Simulation summary

At the r2SCAN level, NbLa₂AsO₈ in I-4m2, #119 (+2% biaxial strain in the (100) plane) shows a volume per atom of 16 Å³/atom.
At the r2SCAN+D3(BJ)-ATM level, SrZnOTe in P63mc (+0.75% biaxial strain in the (10-10) plane) shows a theoretical bandgap of 2.4 eV.
According to r2SCAN, K4SiCN4 in C2/m has an average distance from K to its 5 nearest neighbors of 2.906 Å.
According to PBEsol, HgNaSbSe₄ in I-4, #82 has a hole effective mass (harmonic mean over directions) of 1.277 m_0, an elastic tensor component C11 of 17.04 GPa, an elastic tensor component C12 of 9.12 GPa, an elastic tensor component C13 of 11.03 GPa and an elastic tensor component C33 of 15.01 GPa.
According to PBEsol, CuIrHf in Cmcm, #63 (remark: without LO-TO splitting) has a highest phonon wavenumber at q = 0 (without LO–TO splitting) of 241 1/cm.
According to MACE-MPA-0 (machine-learned potential), AgInTe2 in I-42d (-2.4% biaxial strain in the (100) plane) has a volume per atom of 35 Å³/atom. Experimentally, unstrained AgInTe2 (I-42d) has a volume of 33.02 Å³/atom (diffraction).
At the r2SCAN+rVV10 level, NiCu2Al in F-43m shows a volume per atom of 12 Å³/atom.
At the r2SCAN level, Ga₃InNP₂As in Pmm2, #25 shows a highest zone-center phonon frequency of the computed cell of 555.6 1/cm and an energy of mixing ΔE_mix (reference states: In₄NP₂As and Ga₄NP₂As, both in space group Pmm2) of -28.90 meV per atom.
According to HSE06, ZrTl₂F₆ in P-3m1, #164 (+3% biaxial strain in the (0001) plane) has a theoretical lowest direct band-gap energy E_dir of 6.366 eV.
At the PBEsol level, Ca2BiTaO6 in R-3 shows a theoretical lowest direct band-gap energy E_dir of 2.346 eV.
At the HSE06 level, ordered Cd₀.₇₅Hg₀.₂₅Te in R3m, #160 (+0.75% uniaxial strain along [1-100]) shows a theoretical bandgap of 0.9 eV. Measurements on Cd0.75Hg0.25Te (alloy, F-43m) find an optical gap of 1.03 eV (film, electrodeposited, annealed at 300 C, optical absorption).
According to HSE06+BSE, Sr₂RaSe₃ in P-3m1, #164 (+1% biaxial strain in the (11-20) plane) has a refractive index n at 589 nm with electron-hole interaction of 2.563.
According to TM, CoRu₂W in P4/mmm, #123 has an electronic DOS in a window of about ±0.2 eV centered on the Fermi energy of 0.850 states/eV per atom and a mean carrier speed at the Fermi energy of 3.946 10⁵ m/s.
At the SevenNet-0 (machine-learned potential) level, PtPdS₄ in P2/m, #10 (remark: doubtful: it includes the strain energy of another functional's geometry) shows an energy of mixing ΔE_mix (reference states: PdS₂ and PtS₂, both in space group P-3m1) of -3.615 meV per atom.
At the PET-OMat-S+D3(BJ) (machine-learned potential) level, Au₃KCs₂Br₆ in C2/m, #12 shows a volume per atom of 51 Å³/atom.
At the HSE06 level, Sn₃InLu₂O₆ in C2/m, #12 shows a theoretical bandgap of 0.0 eV.
At the HSE06+BSE level, thortveitite-type Sc2Ge2O7 in C2/m shows a binding energy Eb of the lowest-energy direct exciton of 1.130 eV, a lowest bright exciton energy of 5.312 eV and a refractive index n at 589 nm with electron-hole interaction of 1.911. Measurements on Sc2Ge2O7 (C2/m) find a refractive index of 1.847.
According to evGW0@r2SCAN, AlGa₂Sb₂As in Imm2, #44 has a theoretical lowest direct band-gap energy E_dir of 1.720 eV.
At the revTPSS level, Ru₂NbTi in P4/mmm, #123 shows a volume per atom of 15 Å³/atom.
According to r2SCAN, BiMg₂SbO₆ in R-3, #148 has a frequency of the lowest Γ-point optical mode (negative values denote imaginary frequencies) of 94.99 1/cm, a ⟨ε∞⟩ of 4.162, a directionally averaged long-wavelength refractive index of 2.040 and a linear birefringence (e-ray index minus o-ray index) of 0.185.
According to SevenNet-0 (machine-learned potential), pyrite-type platinum diantimonide (-1.5% biaxial strain in the (001) plane) has a volume per atom of 23 Å³/atom. When unstrained PtSb2 (Pa-3) is measured, the volume is 22.28 Å³/atom (diffraction).
At the optB86b-vdW level, Ni₁₀SnMn in C2/m, #12 shows a magnetic moment per atom of 0.6 Bohr magnetons per atom.
At the r2SCAN level, ordered CaMg₂Te₀.₅S₂.₅ in C2/m, #12 shows a volume per atom of 21 Å³/atom.
At the HSE06 level, NiMoHfSi₂ in I-4m2, #119 shows an E_f of -0.5 eV per atom.
At the PBEsol level, Al2AsSb in Pmn21 (remark: doubtful) shows a ⟨ε∞⟩ of 10.95, an average lattice thermal conductivity at 300 K of 28.20 W m-1 K-1, a directionally averaged lattice thermal conductivity at 300 K without isotope scattering of 28.57 W m-1 K-1 and a directionally averaged long-wavelength refractive index of 3.310.
At the LDA level, PdCo₄Pt in P2/m, #10 (on the lattice of MnCo4Pd) shows an electronic DOS in a window of about ±0.2 eV centered on the Fermi energy of 0.896 states/eV per atom, a spin polarisation near the Fermi level of -56.03 % and a largest atomic spin magnetic moment of 1.734 Bohr magnetons.
According to r2SCAN, Cu2CdSiSeTe3 in Cm (-3% uniaxial strain along [100]) has an elastic strain energy of 5.092 meV per atom and a uniaxial stress σ (positive in tension) of -2.049 GPa.
According to r2SCAN, η-Ti3N2 in R-3m (at 15 GPa) has a relative volume variation of -5.813 %.
According to PET-MAD-S 1.6 (machine-learned potential), PbCdF₆ in R-3, #148 (-1.5% biaxial strain in the (0001) plane) (remark: without LO-TO splitting) has a highest phonon wavenumber at q = 0 (without LO–TO splitting) of 544 1/cm.
According to PBEsol, NiAuFe in I4mm, #107 has a volume per atom of 13 Å³/atom.
According to SevenNet-l3i5 (machine-learned potential), Lu2Pt2Al in Immm (on the lattice of Lu2Ni2Al) has a frequency of the lowest Γ-point optical mode (negative values denote imaginary frequencies) of 57.67 1/cm.
At the rVV10 level, Ga₂SeTe₂ in R-3m, #166 (on the lattice of Sb2SeTe2) shows a frequency of the lowest Γ-point optical mode (negative values denote imaginary frequencies) of -121.7 1/cm.